First-principles data

Sn2GeSe6 (R-3), sheet, 3 layers
functional: MS2
ionization potential: 5.99 eV

NbMnN (#109), (110) surface, 6.0 Å thin film
functional: PET-OMat-S (machine-learned potential)
specific surface energy: 1.68 J/m²

Ta6SnGe (#200), V_{Ta}⁰ center, relative to the pure elements, supercell of 32 atoms
functional: PBEsol
E_form: 2.14 eV

MgZnSn2O6 (#146), Mg_{Zn}⁰ center, relative to the pure elements, supercell of 40 atoms
functional: PBE
E_form: -2.89 eV

SiO2 (#2), O_{i}⁰ center, 36-atom supercell, O-rich conditions
functional: SevenNet-l3i5 (machine-learned potential)
E_form: 2.15 eV

Zr5CN4 (I4/mmm), (110) surface, 9.2 Å film
functional: LDA
remark: doubtful: it includes the strain energy of another functional's geometry
specific surface energy: 1.84 J/m²

YAlO3 (#167)
functional: RPBE
remark: doubtful: it includes the strain energy of another functional's geometry
heat of formation: -3.17 eV atom⁻¹
experiment: YAlO3 (perovskite, Pnma): formation enthalpy = -1813.4 kJ/mol, or -3.7589 eV/atom (298 K)

Nowotny–Juza LiZnN, (110) surface, 6.9 Å thin film
functional: HSE06@PBE
calculated energy band gap: 1.54 eV
experiment: bulk LiZnN (F-43m): band gap = 1.98 eV (photoacoustic spectroscopy)